Simulation summary

According to LDA, PbCd3Se4 [Cm] (under biaxial strain of +2.4% in the (100) plane) has a V/N of 28.2 Å³/atom.
According to GFN1-xTB (tight binding), NbWSe4 [P-3m1] has a V/N of 18.3 Å³/atom.
At the PBEsol level, chromium tantalate [Pmn21] shows a V/N of 11.8 Å³/atom.
According to PET-OMAD-S+D3(BJ) (machine-learned potential), ZnGeN2 [R3m] (-1% uniaxial strain along [0001]) has a V/N of 11.2 Å³/atom. As measured, unstrained ZnGeN2 (Pna21) has a volume of 11.40 Å³/atom (diffraction).
According to SevenNet-l3i5 (machine-learned potential), CaCdGeP2 [P63mc] (+2% uniaxial strain along [11-20]) has a V/N of 24.0 Å³/atom.
At the GFN1-xTB (tight binding) level, body-centered cubic titanium shows a V/N of 17.8 Å³/atom. Experiment gives it a volume of 17.68 Å³/atom (298 K, diffraction).
At the PBEsol level, Mg2Cu [Fddd] (under uniaxial strain of -2% in the [010] direction) shows a V/N of 17.5 Å³/atom. As measured, unstrained Mg2Cu (Fddd) has a volume of 18.22 Å³/atom (diffraction).
According to PBEsol, Bi2PbHfO6 [Pmm2] has a V/N of 16.9 Å³/atom.
According to PBE+D3(BJ), CdI2-type hafnium disulfide has a V/N of 21.6 Å³/atom.
At the PBEsol level, KMo3S3 [P63/m] shows a V/N of 20.8 Å³/atom.
According to PET-OMAD-S (machine-learned potential), Al3P2As [I-4m2] has a V/N of 21.2 Å³/atom.
At the r2SCAN level, ordered Hg0.5Zn0.5Te [P3m1] shows a V/N of 31.8 Å³/atom.
According to EAM (force field), TaW7 [C2/m] (under biaxial strain of -1.5% in the (001) plane) has a V/N of 15.8 Å³/atom.
At the PET-OMat-S (machine-learned potential) level, cobalt monogermanide [R-3m] shows a V/N of 12.9 Å³/atom.
According to PBEsol, NbTiV2Si4 [Pmmm] has a V/N of 13.7 Å³/atom.
According to PBE, zinc zirconate [R3c] has a V/N of 12.1 Å³/atom.
At the PET-OMat-S (machine-learned potential) level, ordered Ge0.125Si0.875 [R3] shows a V/N of 18.8 Å³/atom.
According to SevenNet-l3i5 (machine-learned potential), manganese [P4132] has a V/N of 10.9 Å³/atom. Experimentally, Mn (I-43m) has a volume of 12.20 Å³/atom (diffraction).
According to rVV10, SiSBr2 [C2/m] has a V/N of 26.6 Å³/atom.
According to PBE, La6Mn23C [Fm-3m] has a V/N of 15.3 Å³/atom.
At the revTPSS level, CdPb [P-6m2] shows a V/N of 26.2 Å³/atom.
At the SevenNet-0 (machine-learned potential) level, PdNi3Ge4 [Pm] shows a V/N of 14.4 Å³/atom.
According to GFN1-xTB (tight binding), zinc-blende InP [F-43m] has a V/N of 26.7 Å³/atom. Measurements on it find a volume of 25.27 Å³/atom (diffraction).
According to PBE, CaBe3O4 [P-62c] has a V/N of 10.0 Å³/atom.